Simulation summary

r2SCAN+rVV10 run on TiLiCsSe3 [Cmcm, No. 63], non-spin-polarized finished: atomic volume = 25.1 Å³ per atom
r²SCAN run on β-SrSi2 finished: atomic volume = 22.8 Å³ per atom [expt.: volume = 22.63 Å³/atom (diffraction)]
r²SCAN run on Sr(IO3)2·H2O [C2/c, No. 15] finished: atomic volume = 13.9 Å³ per atom [expt.: volume = 13.86 Å³/atom (diffraction)]
r²SCAN run on NiAs-type TiSb [P63/mmc] finished: atomic volume = 22.0 Å³ per atom [expt.: volume = 22.91 Å³/atom (diffraction)]
r²SCAN run on Ir3Mg2Ge [P-3m1, No. 164] finished: atomic volume = 14.2 Å³ per atom
PBEsol run on Tl2Pd [I4/mcm, No. 140] finished: atomic volume = 21.7 Å³ per atom [expt.: volume = 21.58 Å³/atom (diffraction)]
r²SCAN run on spinel Hf3N4 finished: atomic volume = 13.2 Å³ per atom [expt.: Hf3N4 (I-43d): volume = 10.75 Å³/atom (diffraction)]
r2SCAN+rVV10 run on AgInSe [P4/nmm] finished: atomic volume = 24.4 Å³ per atom
r²SCAN run on PdTiB [Cmcm, No. 63] finished: atomic volume = 11.9 Å³ per atom
r²SCAN run on KB5C [P4/nmm, No. 129] finished: atomic volume = 10.0 Å³ per atom
r²SCAN run on tetragonal tungsten bronze Nb4TiSr3O15 [P4bm, No. 100] finished: atomic volume = 13.2 Å³ per atom
r2SCAN+rVV10 run on HF·H2O [P3, No. 143] finished: atomic volume = 7.7 Å³ per atom [expt.: H3OF (Pnma): volume = 8.03 Å³/atom (diffraction)]
r²SCAN run on AlSiP3 [Pnma, No. 62] finished: atomic volume = 17.8 Å³ per atom [expt.: volume = 17.61 Å³/atom (diffraction)]
r2SCAN+rVV10 run on TiIn2S2 [P-3m1, No. 164] finished: atomic volume = 21.8 Å³ per atom
r2SCAN+rVV10 run on CsTiI3 [I4/mcm] finished: atomic volume = 38.8 Å³ per atom
optB86b-vdW run on TlF-I [P4/nmm] finished: atomic volume = 21.4 Å³ per atom [expt.: volume = 21.91 Å³/atom (diffraction)]
PBE run on In2NiMgLaLi [Cmcm, No. 63] finished: atomic volume = 23.4 Å³ per atom
r²SCAN run on NbTaNa2O6 [R-3, No. 148] finished: atomic volume = 12.8 Å³ per atom
r2SCAN+rVV10 run on TlBiHg2Te4 [P-3m1] finished: atomic volume = 35.1 Å³ per atom
r2SCAN+rVV10 run on Na4Li2PbO5 [I4mm] finished: atomic volume = 11.8 Å³ per atom
r2SCAN+rVV10 run on LaIn2I5 [P21/m] finished: atomic volume = 39.3 Å³ per atom
r2SCAN+rVV10 run on LiNaCl2 [I4_1/amd, No. 141] finished: atomic volume = 19.1 Å³ per atom
r2SCAN+rVV10 run on CrMnMg2Te4 [C2, No. 5] finished: atomic volume = 31.7 Å³ per atom
r2SCAN+rVV10 run on HfMnAg2S4 [Pm, No. 6] finished: atomic volume = 20.2 Å³ per atom
r2SCAN+rVV10 run on NaAsTe2 [P21] finished: atomic volume = 29.7 Å³ per atom
r²SCAN run on Pt2LaSrSi2 [P-6m2, No. 187] finished: atomic volume = 22.8 Å³ per atom
r²SCAN run on Ni2KS3 [R-3m, No. 166] finished: atomic volume = 23.3 Å³ per atom
PBEsol run on Li2B4O7 [I41cd] finished: atomic volume = 9.1 Å³ per atom [expt.: volume = 8.85 Å³/atom (diffraction)]
r²SCAN run on MgLi2H4 [Pbam, No. 55] finished: atomic volume = 9.4 Å³ per atom
HSE06 run on ilmenite-type SnMgO3 [R-3, No. 148] finished: atomic volume = 11.2 Å³ per atom
r2SCAN+rVV10 run on TlSbTe2 [R-3m] finished: atomic volume = 33.4 Å³ per atom [expt.: volume = 32.93 Å³/atom (diffraction)]
r²SCAN run on Nb3SbS6 [P6_322, No. 182] finished: atomic volume = 20.4 Å³ per atom